Simulation summary

| compound | space group | case | theory | remark | result | experiment |
|---|---|---|---|---|---|---|
| LiBaAlF6 | P21/c | - | r2SCAN | - | magnitude of the Ba quadrupole coupling constant 52.6 MHz; max. NQR freq. (Ba) 29.0 MHz; EFG V_zz (Al) 0.53 ×10²¹ V/m²; quadrupole asymmetry parameter for aluminum 0.82; magnitude of the Al quadrupole coupling constant 1.86 MHz; max. NQR freq. (Al) 0.508 MHz | - |
| SnPd14Mg | P4/mmm | - | r2SCAN | - | ΔH_f -0.3 eV atom⁻¹ | - |
| NaPr2S2O8F3 | C2/c | - | r2SCAN | - | magnitude of the S quadrupole coupling constant 1.38 MHz; max. NQR freq. (S) 0.774 MHz | - |
| GaIn12Mg6 | R-3 | - | r2SCAN | - | ⟨V_Bader⟩(Mg) 8.2 Å³; ⟨V_Bader⟩(In) 31.7 Å³; ⟨V_Bader⟩(Ga) 30.5 Å³ | - |
| Ga3Mg9Ba | C2/m | - | r2SCAN | - | ε″ (interband, 0.5 eV) 113; ε″ (interband, 0.75 eV) 81; ε″ (interband, 1 eV) 58; ε″ (interband, 1.25 eV) 47; ε″ (interband, 1.5 eV) 36; ε″ (interband, 2 eV) 21 | - |
| AgCaSi | P-6m2 | - | r2SCAN | - | mean Bader charge on calcium atoms 1.39 e; mean Bader charge on silver atoms -0.64 e; mean Bader charge on silicon atoms -0.75 e | - |
| Co4BiO8 | C2/m | - | r²SCAN+U | - | magnetic moment 0.1 μB/atom | - |
| CaSnN2 | I-42d | - | r2SCAN | elastically unstable | ρ 4.91 g/cm3 | - |
| Os2GdSi2 | I4/mmm | - | r2SCAN | - | average interband dielectric loss factor ε″ over the 800–2500 nm band 22 | - |
| AlMn6Ge | Pm-3 | - | r2SCAN | - | modulus of rigidity 63.5 GPa; E-modulus 148 GPa; Poisson's ratio σ 0.17; ρ 6.28 g/cm3; bulk modulus under hydrostatic loading 74.4 GPa; universal anisotropic index 0.41 | - |
| FeBiSr2O6 | P2_1/c | - | r²SCAN+U | - | mean Bader charge on strontium atoms 1.63 e; mean Bader charge on bismuth atoms 2.54 e; mean Bader charge on iron atoms 1.95 e; mean Bader charge on oxygen atoms -1.29 e | - |
| monoclinic chromium trichloride | - | - | HSE06 | - | calculated smallest valence-to-conduction band separation at the same k-point 3.92 eV | optical gap = 3.1 eV (monoclinic layered, optical transmission) |
| BiSc6S4 | Cmcm | - | r2SCAN | - | volume-specific absorption cross-section σ_abs/V of a small sphere in H₂O (400–700 nm) 32 μm²/μm³; volume-specific absorption cross-section σ_abs/V of a small sphere in H₂O (700–1350 nm) 6.6 μm²/μm³ | - |
| LiSm2IrO6 | P21/c | 193Ir Mössbauer spectrum | r2SCAN | - | Ir isomer shift δ (vs. Ir metal) 0.08 mm/s | - |
| Ti2MnTe6 | C2/m | - | r²SCAN+rVV10 | - | m(Mn) 3.65 Bohr magnetons; m(Ti) 0.17 Bohr magnetons | - |
| Sn2In3Sr2 | C2/m | - | r2SCAN | - | ΔH_f -0.5 eV atom⁻¹ | - |